{"compound": "Al5P4Sb", "space_group": "R3m", "system": "+0.5% biaxial strain in the (0001) plane", "method": "DFT-r2SCAN", "average volume per atom [Å³ per atom]": 22}
{"compound": "PdNiGe (palladium nickel germanide)", "space_group": "#129", "method": "DFT-r2SCAN", "electronic DOS in a window of about ±0.2 eV centered on the Fermi energy [states/eV per atom]": 0.162, "direction-averaged ωp [eV]": 3.401, "Drude ħω_p (ab-plane component) [eV]": 3.463, "Drude ħω_p (c-axis component) [eV]": 3.272, "(ρλ)_avg over directions [10⁻¹⁶ Ω m²]": 27.55, "resistivity–mean free path product in the basal plane [10⁻¹⁶ Ω m²]": 25.88}
{"compound": "Y-La compound YLa", "space_group": "#187", "method": "DFT-r2SCAN", "average volume per atom [Å³ per atom]": 36}
{"compound": "HfTiSn2C4 (hafnium titanium tin carbide)", "space_group": "#156", "system": "under biaxial strain of -1% in the (11-20) plane", "method": "DFT-r2SCAN", "computed lowest direct band-gap energy E_dir [eV]": 1.507}
{"compound": "Sb4Se4TeS", "space_group": "#10", "system": "under biaxial strain of -1.5% in the (001) plane", "method": "HISS", "computed lowest direct band-gap energy E_dir [eV]": 0.547}
{"compound": "Mg5SeTe4", "space_group": "#119", "system": "under biaxial strain of -2% in the (001) plane", "method": "PET-OMAD-S (machine-learned potential)", "average volume per atom [Å³ per atom]": 31}
{"compound": "Y-Hf-Al compound Y3HfAl8", "space_group": "#156", "method": "DFT-PBEsol", "remark": "without LO-TO splitting", "highest Γ-point phonon frequency [cm-1]": 424}
{"compound": "CdHg3ZnS5", "space_group": "R3m", "method": "r2SCAN+D3(BJ)", "computed lowest direct band-gap energy E_dir [eV]": 0.362}
{"compound": "Ti3Te2 (titanium telluride)", "space_group": "#139", "method": "rVV10", "average volume per atom [Å³ per atom]": 23}
{"compound": "Ga3AlP2Bi2", "space_group": "P3m1", "method": "PET-MAD-S 1.6 (machine-learned potential)", "formation enthalpy [eV atom⁻¹]": -0.2}
{"compound": "NaRhF6 (sodium rhodium fluoride)", "space_group": "#148", "system": "under biaxial strain of -2.4% in the (0001) plane", "method": "SevenNet-0 (machine-learned potential)", "remark": "doubtful: it relaxed to a cell whose proportions differ from the given one's by over 8%", "E_strained − E_unstrained [meV/atom]": 0.529, "avg. in-plane stress (+ = tension) [GPa]": -0.227}
{"compound": "TaZrMo2P4 (tantalum zirconium molybdenum phosphide)", "space_group": "#38", "method": "AM05", "average volume per atom [Å³ per atom]": 15}
{"compound": "Sr2Cu2CoO2S2", "space_group": "I4/mmm", "method": "MACE-MPA-0 (machine-learned potential)", "remark": "doubtful: it relaxed to a cell whose proportions differ from the given one's by over 8%", "average volume per atom [Å³ per atom]": 16, "measured": "volume = 15.68 Å³/atom (diffraction)"}
{"compound": "Ta-Nb-V compound TaNb2V2", "space_group": "#8", "method": "DFT-HSE06", "average volume per atom [Å³ per atom]": 16}
{"compound": "Au2SiS3", "space_group": "#9", "method": "GW (G₀W₀@r2SCAN)", "computed band-gap energy [eV]": 2.5}
{"compound": "AlSr2O3H", "space_group": "#107", "system": "under biaxial strain of -3% in the (110) plane", "method": "DFT-r2SCAN", "remark": "without LO-TO splitting", "highest Γ-point phonon frequency [cm-1]": 1027}
{"compound": "Ag2ZnI4", "space_group": "P-42m", "method": "PET-MAD-S 1.6 (machine-learned potential)", "G_VRH [GPa]": 6.33, "VRH Young's modulus [GPa]": 16.94, "elastic modulus C11 [GPa]": 23.16, "elastic modulus C12 [GPa]": 11.48, "elastic modulus C13 [GPa]": 16.23, "elastic modulus C33 [GPa]": 23.38}
{"compound": "BeCu2Br4 (beryllium copper bromide)", "space_group": "#121", "method": "SCAN+rVV10", "effective mass of electrons [m₀]": 0.28}
{"compound": "Zr2Ge", "space_group": "P4/nmm", "method": "HSE12s", "average volume per atom [Å³ per atom]": 20}
{"compound": "SrCaS2 (strontium calcium sulfide)", "space_group": "#166", "method": "DFT-PBEsol", "average volume per atom [Å³ per atom]": 24}
{"compound": "CdP2", "space_group": "Pna21", "method": "DFT-r2SCAN", "a-axis lattice constant [angstrom]": 9.937, "b-axis lattice constant [angstrom]": 5.429, "lattice parameter c [angstrom]": 5.193, "density ρ [g cm⁻³]": 4.134, "average nearest-neighbor distance ⟨dNN⟩ [angstrom]": 2.295, "measured": "a = 9.9, b = 5.408, c = 5.171 Å (diffraction, on the paper's own axes), density = 4.18 g/cm³ (α, single crystal, X-ray)"}
{"compound": "BaCuAgO2 (barium copper silver oxide)", "space_group": "#15", "method": "MACE-MPA-0 (machine-learned potential)", "average volume per atom [Å³ per atom]": 18}
{"compound": "gallium monosulfide (GaS)", "space_group": "#58", "system": "under uniaxial strain of +2% in the [100] direction", "method": "r2SCAN+D4", "lowest zone-centre optic mode frequency (negative when imaginary) [cm-1]": 66.13, "direction-averaged optical dielectric constant": 6.395, "mean long-wavelength refractive index": 2.529, "measured": "GaS (P63/mmc): electronic permittivity = 7.2 (in the basal plane, at 295 K, by far-infrared transmission, on a single crystal); unstrained GaS (P63/mmc): refractive index = 2.715 (at 633 nm)"}
{"compound": "Sr-Ga-Al compound SrGa3Al", "space_group": "#107", "method": "DFT-r2SCAN", "remark": "doubtful", "electron-phonon resistivity at 300 K [μΩ-cm]": 21}
{"compound": "Pd2Rb4AsP3", "space_group": "#6", "method": "DFT-PBEsol", "remark": "doubtful", "effective mass of electrons [m₀]": 0.66}
{"compound": "Sn2GeS2Se4", "space_group": "#156", "method": "HISS", "computed band-gap energy [eV]": 0.8}
{"compound": "TiMo3N4 (titanium molybdenum nitride)", "space_group": "#164", "method": "DFT-PBEsol", "remark": "without LO-TO splitting", "highest Γ-point phonon frequency [cm-1]": 620}
{"compound": "PoGa2Te4", "space_group": "#87", "method": "TASK", "remark": "doubtful", "orientationally averaged effective hole mass (harmonic average) [m₀]": 0.488}
{"compound": "Au-Pt compound AuPt3", "space_group": "#47", "method": "DFT-r2SCAN", "total EPC strength λ": 0.436, "conduction-electron mean free path at room temperature [nm]": 6.739}
{"compound": "Y-Zn-Al compound YZn3Al4", "space_group": "#123", "method": "DFT-PBEsol", "remark": "without LO-TO splitting", "highest Γ-point phonon frequency [cm-1]": 310}
{"compound": "Mg-Cu-Al-Zn compound Mg8Cu2AlZn", "space_group": "#89", "system": "under uniaxial strain of +1% in the [001] direction", "method": "DFT-HSE06", "average volume per atom [Å³ per atom]": 20}
{"compound": "Mo2BGe", "space_group": "#194", "method": "PET-OMat-S (machine-learned potential)", "bulk elastic modulus [GPa]": 201}